DFT results

[r²SCAN] Mn₃Sn (Pm-3m): crystal density = 6.94 g/cm3, cohesive energy (E_coh) = 3.29 eV atom⁻¹, N(EF) = 0.508 per eV per atom
[HSE] aluminum arsenate (I-4): theoretical Eg^dir = 6.59 eV, crystal density = 2.73 g/cm3, E_compound − E_competing phases = -123 meV/atom [lab value: AlAsO4 (trigonal, P3121): density 3.359 g/cm³]
[r²SCAN+U] RbFeSiO₄ (Cm): largest atomic magnetic moment = 3.80 μB, magnetisation μ0M = 0.00 T, E(lowest non-FM order) − E(FM) = -13.3 meV per magnetic atom
[r²SCAN+rVV10] CsCuHgSe₂ (I-4m2): crystal density = 6.92 g/cm3, E_compound − E_competing phases = 82 meV/atom, cohesive energy (E_coh) = 2.80 eV atom⁻¹
[GGA-PBE] LaFePd₄ (Cmmm): heat of formation = -0.50 eV atom⁻¹
[r²SCAN] Cu₂BeSiSe₄ (Pmn2₁): theoretical band gap Eg = 1.19 eV
[HSE] rock-salt SrS (Fm-3m): theoretical Eg^dir = 3.99 eV [lab value: smallest direct gap 4.83 eV (NaCl type, single crystal, 2 K, direct gap at X point)]
[r²SCAN] Fe₆AlSi (P4/mmm): magnetization M = 1.38 μ_B/atom [lab value: Fe3Al0.5Si0.5 (alloy): saturation moment per atom 1.38 μB (10 K, spontaneous magnetisation, vibrating sample magnetometer)]
[r²SCAN+rVV10] KTlAg₂S₂ (Pm): strongest IR peak position = 289 cm⁻¹, IIR of the most intense line = 276 km/mol per formula unit, volume-normalized sum of all IR mode intensities = 7.33 km/mol per Å³, relative contribution of the strongest band to the total infrared intensity = 25 %, maximum zone-center phonon frequency without the nonanalytic correction = 331 cm⁻¹
[r²SCAN] Ba₂PdH₄ (Pnma): theoretical band gap Eg = 1.87 eV
[r²SCAN+rVV10] Ag₂TcBr₆ (R-3): theoretical band gap Eg = 1.22 eV
[HSE] Li₂SrCaF₆ (R32): heat of formation = -3.59 eV atom⁻¹
[HSEsol] wurtz-stannite Li₂CdGeS₄: volume = 20.8 Å3/atom [lab value: volume 21.10 Å³/atom (296 K, diffraction)]
[HSE] Tl₂SrTe₄ (Cccm): theoretical band gap Eg = 0.49 eV
[r²SCAN] Ca₃CoNi₇Cu (R3m): volume = 14.4 Å3/atom
[PBEsol+DMFT at 600 K] Rb₂HgNiF₆ (Fm-3m), double counting: following, kelvin: 600: magnetic-ion share of the DMFT DOS at the gap edge where that share is smaller (0 if gapless or if a wide band sets the gap) = 3 %